Computed values

PET-OMat-S (machine-learned potential) predicts that Nb4Ag3AuIn4 (space group Imm2, No. 44) has a mean atomic volume of 19.3 Å3/atom.
rVV10 gives SnPbO3 (space group R-3) (remark: doubtful: it relaxed to a cell whose proportions differ from the given one's by over 8%) a mean atomic volume of 16.5 Å3/atom. In experiments on SnPbO3 (Fd-3m), the volume is 15.39 Å³/atom (diffraction).
PBEsol predicts that MgLaPd2Al (space group P4/nmm, No. 129) has a mean atomic volume of 20.2 Å3/atom.
r2SCAN gives InAl2C (space group P63/mmc, No. 194) a mean atomic volume of 14.8 Å3/atom.
r2SCAN predicts that BaMgAg2In (space group I-4m2, No. 119) has a mean atomic volume of 26.6 Å3/atom.
PET-MAD-S 1.6 (machine-learned potential) gives TiTa8 (space group I4/mmm) a mean atomic volume of 18.0 Å3/atom.
PBEsol predicts that ScInLa2Se6 (space group Pm, No. 6) has a mean atomic volume of 26.9 Å3/atom.
PBEsol gives La2WN4 (space group Fddd, No. 70) a mean atomic volume of 16.6 Å3/atom.
r2SCAN predicts that Tl4Cr2F2I3Cl3 (space group C2, No. 5) has a mean atomic volume of 28.7 Å3/atom.
PET-OMat-S (machine-learned potential) predicts that Co3CuAu4In4 (space group P2/m) has a mean atomic volume of 19.1 Å3/atom.
MACE-MPA-0 (machine-learned potential) predicts that U2O2Cl5 (space group Cmmm, No. 65) has a mean atomic volume of 27.4 Å3/atom.
SevenNet-l3i5 (machine-learned potential) gives TiCoSi4 (space group R-3m, No. 166) a mean atomic volume of 14.7 Å3/atom.
PBEsol predicts that MgCo2P2 (space group Fmmm, No. 69) has a mean atomic volume of 12.5 Å3/atom.
BEEF-vdW gives AuF2 (space group Cmce) (remark: doubtful: it relaxed to a cell whose proportions differ from the given one's by over 8%) a mean atomic volume of 18.1 Å3/atom.
rigid-ion Morse (force field) gives B8 BaO a mean atomic volume of 20.9 Å3/atom.
PBEsol predicts that Zr3Ru2Si4 (space group C2/m, No. 12) has a mean atomic volume of 16.1 Å3/atom.